First-principles data

The (110) facet of galena (PbS) (6.3 Å thick film) was studied in PBEsol, where its specific surface energy equals 0.65 J m-2.

The (100) facet of TaLaSr2As4 in C2/m, no. 12 (14.3 Å thick film) was studied in r²SCAN (remark: doubtful), where its average DOS within approximately ±0.2 eV of the Fermi level equals 0.253 states/eV per atom.

The (110) surface of CuIn4 in Ccce (5.4 Å film) was studied in LDA, where its average DOS within approximately ±0.2 eV of the Fermi level equals 0.533 states/eV per atom.

Within PBE, Ti at the Bi position in Bi2O2Se in I4/mmm, no. 139 (on 1 of 10 sublattice sites) is found to have a cell spin magnetic moment of 0.927 Bohr magnetons and a max. atomic spin moment ms of 0.602 Bohr magnetons.

Within PET-OMAD-S (machine-learned potential), neutral interstitial Se in Mg4P2Se in P4/mmm, no. 123 (28-atom cell, chemical potentials of the pure elements) is found to have an energy of formation of -2.75 eV.

The (11-20) facet of AlGa2As3 in P3m1, no. 156 (4.1 Å thick film) was studied in LDA (remark: doubtful: it includes the strain energy of another functional's geometry), where its specific surface energy equals 0.70 J m-2.

Within PBE, Au3NbSe2S2 in Cmm2 is found to have a B0 of 33 GPa.

Within PBEsol, Al2RuNi in P4/mmm, no. 123 is found to have an average DOS within approximately ±0.4 eV of the Fermi level of 0.269 states/eV per atom and a max. Γ phonon freq. (computed cell) of 410.5 cm^-1.

rutile TiO2 in P42/mnm, no. 136 was studied in PBE0, where its calculated max. energy gap near EF equals 4.056 eV and its calculated energy gap between occupied and unoccupied states equals 4.056 eV. In the lab, it shows a band gap of 3.03 eV (rutile, direct forbidden).

Within LDA, Sc substituting for W in WMoSe4 in P-3m1 (1 in 6) is found to have a calculated energy gap between occupied and unoccupied states of 0.000 eV and a calculated max. energy gap near EF of 0.209 eV. Experiment gives Mo0.5W0.5Se2 (monolayer, P63/mmc) an optical gap of 1.65 eV (monolayer, 12 K, photoluminescence).

ZnCo in P6/mmm, no. 191 was studied in PBE, where its magnetic moment equals 0.65 μ_B/atom.

Within optB88-vdW, the (010) facet of Al2GaP3 in Cc, no. 9 (11.7 Å thick film) is found to have an EA of 4.34 eV.

Within PBE, the (11-20) facet of Zn5S3Se2 in R3m, no. 160 (3.9 Å thick film) is found to have a nearest-neighbor distance averaged over all atoms of 2.305 angstrom, a distance between the top and bottom atomic planes of the slab of 2.572 angstrom and a minimum distance between any two atoms of 2.262 angstrom.

A neutral Se vacancy in KFeSe2 in C2 (32-atom cell) was studied in r2SCAN+rVV10, where its cell spin magnetic moment equals 0.000 Bohr magnetons and its max. atomic spin moment ms equals 3.364 Bohr magnetons.

A neutral missing Cu atom in 2H delafossite InCuO2 (32-atom simulation cell) was studied in r2SCANh+D4, where its calculated max. energy gap near EF equals 0.989 eV, its calculated energy gap between occupied and unoccupied states equals 0.000 eV, its cell spin magnetic moment equals 1 Bohr magnetons and its max. atomic spin moment ms equals 0.166 Bohr magnetons.

N at the O position (site 5 of 7) in Mn3Na2O7 in P-1, no. 2 (on 1 of 14 sublattice sites) was studied in LDA+U, where its calculated max. energy gap near EF equals 1.385 eV and its calculated energy gap between occupied and unoccupied states equals 0.127 eV.

As at the C position (site 3 of 5) in TaSi4C5 in R3m, no. 160 (on 1 of 20 sublattice sites) was studied in PBEsol, where its lattice parameter a equals 3.164 angstrom, its unit-cell edge length c equals 39.61 angstrom, its mean distance between the dopant and its 4 nearest neighbours equals 2.224 angstrom and its volumetric strain based on volume per atom equals 3.378 %.

Within PBE, the (100) surface of YSc2InN4 in I-4m2 (11.6 Å film) is found to have an EA of 2.43 eV.

The (100) facet of ZrHfO4 in P21, no. 4 (5.0 Å thick film) was studied in PBEsol, where its ionisation energy equals 7.25 eV.

The (110) facet of NbTiSi4 in F222, no. 22 (8.4 Å thick film) was studied in LDA, where its calculated E_gap equals 0.00 eV.

A (110)-cut slab of W (~11 Å thick, outermost W replaced by Ag) was studied in PBEsol, where its vacuum work function equals 4.72 eV.

A neutral missing As atom (site 5 of 5) in Al5InPAs5 in Cm, no. 8 (36-atom cell, chemical potentials of the pure elements) was studied in PBEsol, where its energy of formation equals 3.28 eV.

Within PBEsol, Si4Sn3Ge in Pm-3m, no. 221 (remark: doubtful: the cell and its end members may not have kept one structure) is found to have a mixing energy relative to SiSn and SiGe in the Fm-3m structure of 35.49 meV/atom.

Within PBEsol, a neutral missing Si atom (site 3 of 3) in SnSi5Ge6 in Pmm2, no. 25 (24-atom cell, chemical potentials of the pure elements) is found to have an energy of formation of 2.49 eV.